Task: estimate the HSE06@PBE result for monoclinic Mg5ZnS6 [C2/m] (+2% [100] uniaxial strain, lateral dimensions fixed).
Answer: calculated minimum vertical band gap 3.092 eV

Task: estimate the GGA-PBE result for trigonal SnSi4C5 [P3m1].
Answer: calculated E_g 0.91 eV

Q: What does rev-vdW-DF2 give for hexagonal W2MoZrS8 [P-6m2]?
A: The density is 5.932 g/cm3, the average nearest-neighbour interatomic distance is 2.455 Å, the unit-cell parameter a is 3.260 Å, the unit cell dimension c is 24.68 Å and the avg. NN distance at the Zr site (6 neighbors) is 2.515 Å.

Task: estimate the GGA-PBE result for BiFe2AlO6 [R3] (-4.5% biaxial strain in the (0001) plane, other dimensions held).
Answer: total magnetic moment per atom 0.00 μ_B/atom

Task: estimate the mBJ result for monoclinic GaAl3O6 [Cm].
Answer: calculated minimum vertical band gap 5.948 eV
Measurements on GaAl3O6 (alloy, R-3c) find a band gap of 7.88 eV (film, XPS energy-loss onset).

Q: What does LDA give for tetragonal HfTa [P4/mmm]?
A: The atomic volume is 19.0 Å³/atom.

Task: estimate the GGA-PBEsol result for tetragonal TiMoIr3Co3 [P-4m2] (+2% biaxial strain parallel to (001), zero out-of-plane strain).
Answer: density of states within about 0.2 eV of the Fermi energy 0.739 states/eV per atom, E_strain 19.94 meV atom⁻¹ and avg. in-plane stress (+ = tension) 12.35 GPa

Q: What does LDA give for tetragonal Sc2S2Se [I-4m2]?
A: The unit-cell parameter a is 3.775 Å, the unit cell dimension c is 16.00 Å, the density is 3.393 g/cm3, the average nearest-neighbour interatomic distance is 2.476 Å, the minimum distance from Se to its nearest neighbors is 2.669 Å and the longest Se–X distance (X = first-shell neighbor) is 2.669 Å.